With GFN1-xTB (tight binding), we obtain for wurtzite Si0.5Ge0.5 (P6_3mc) an average volume per atom of 23.2 Å3/atom.
Calculations on brizziite (NaSbO3) (+0.5% equibiaxial strain in (0001)) with DFT (LDA) yield an average volume per atom of 12.9 Å3/atom. As measured, unstrained NaSbO3 (R-3) has a volume of 12.92 Å³/atom (diffraction).
With PET-MAD-S 1.6 (machine-learned potential), we obtain for AgInSe2 (R-3m) an average volume per atom of 22.5 Å3/atom. Experimentally, AgInSe2 (I-42d) has a volume of 27.00 Å³/atom (diffraction).
Calculations on VNb2TaO8 (P2/m) with DFT-PBE yield an average volume per atom of 11.7 Å3/atom.
With DFT-r2SCAN, we obtain for K2SeBr6 (Fm-3m) (under uniaxial strain of +1% in the [111] direction) an average volume per atom of 32.2 Å3/atom. Experimentally, unstrained K2SeBr6 (Fm-3m) has a volume of 30.91 Å³/atom (diffraction).
Calculations on NdAu2Sn2 (I4/mmm) with DFT-PBEsol yield an average volume per atom of 23.8 Å3/atom.
With DFT-PBE, we obtain for ordered Sc0.875In0.125N (P2/m) (-3% equibiaxial strain in (001)) an average volume per atom of 11.2 Å3/atom.
Calculations on Cu3Ti-type Cu3Sn with r2SCAN+D3(BJ) yield an average volume per atom of 13.7 Å3/atom. When Cu3Sn (Pmmn) is measured, the volume is 14.05 Å³/atom (diffraction).
With rigid-ion Morse (force field), we obtain for ordered Ba0.5Sr0.5GeO3 (P4/mmm) an average volume per atom of 11.6 Å3/atom.
Calculations on HfWO5 (Pm) with PET-MAD-S 1.6 (machine-learned potential) yield an average volume per atom of 12.9 Å3/atom.
Calculations on 2H-LiNbS2 (under uniaxial strain of -2.4% in the [11-20] direction) with CHGNet 0.3.0 (machine-learned potential) yield an average volume per atom of 15.8 Å3/atom. As measured, unstrained LiNbS2 (P63/mmc) has a volume of 15.49 Å³/atom (diffraction).
Calculations on In2GaAlO6 (R3) (+1% biaxial strain in the (11-20) plane) with MACE-MPA-0 (machine-learned potential) yield an average volume per atom of 11.3 Å3/atom.